Simulation summary

rock-salt LiBr (Fm-3m); rSCAN; volume: 20.7 Å³/atom [measured: volume = 20.81 Å³/atom (diffraction)]
zinc-blende beryllium telluride, at 1 gigapascals; GW (G₀W₀@PBE); calculated smallest direct gap: 4.702 eV [measured: BeTe (zinc blende, F-43m) at ambient pressure: smallest direct gap = 4.1 eV (300 K, optical reflection)]
MgGeO2 (R-3m); GGA-PBEsol; calculated band gap: 0.93 eV
shandite-type Ni3Sn2S2 (R-3m); GGA-PBEsol; resistivity from phonons at 300 K (in the basal plane): 34.58 μΩ cm; resistivity from phonons at 300 K (along c): 80.08 μΩ cm; electron-phonon coupling constant λ: 0.398; electrons' mean free path at 300 K: 5.850 nm [measured: resistivity = 40 μΩ cm (polycrystal, 98% dense, 300 K, Linseis LSR3-800)]
Ga₃P₂Sb (I4̄m2); GGA-PBE; volume: 24.1 Å³/atom
B2 PdCu (Pm3̄m), +1.5% biaxial strain parallel to (110); GGA-PBEsol (remark: doubtful); density of states within about 0.2 eV of the Fermi level: 0.685 states/eV per atom
Sr₂ZnN₂ (I4/mmm); PET-OMAD-S (machine-learned potential); mean lattice thermal conductivity at 300 K: 5.188 W/(m K); lattice thermal conductivity across the c axis at 300 K: 4.551 W/(m K); lattice thermal conductivity along the c axis at 300 K: 6.462 W/(m K); mean lattice thermal conductivity at 300 K with a single isotope of each element: 5.298 W/(m K)
Ti₂AlN (P6₃/mmc); PET-OMat-S (machine-learned potential); formation energy: -1.20 eV/atom
Ruddlesden-Popper strontium orthotitanate (I4/mmm), -3% biaxial strain parallel to (001); WC (remark: doubtful); electron effective mass: 0.53 m_e
Zr₂CN (P4/mmm), superlattice period 1 + 1; r²SCAN; resistivity from phonons at 300 K (in the basal plane): 15.44 μΩ cm; resistivity from phonons at 300 K (along c): 13.15 μΩ cm; electron-phonon coupling constant λ: 0.497; electrons' mean free path at 300 K: 8.510 nm
NbSiAs (P4/nmm), at 6 gigapascals; r²SCAN; volume: 15.6 Å³/atom [measured: NbSiAs (P4/nmm) at ambient pressure: volume = 16.04 Å³/atom (diffraction)]
cubic zinc selenide, [001] axis strained by -2.4%, remaining dimensions unchanged; Stillinger-Weber (force field); energy relative to the unstrained cell: 3.828 meV/atom; uniaxial stress, positive in tension: -2.279 GPa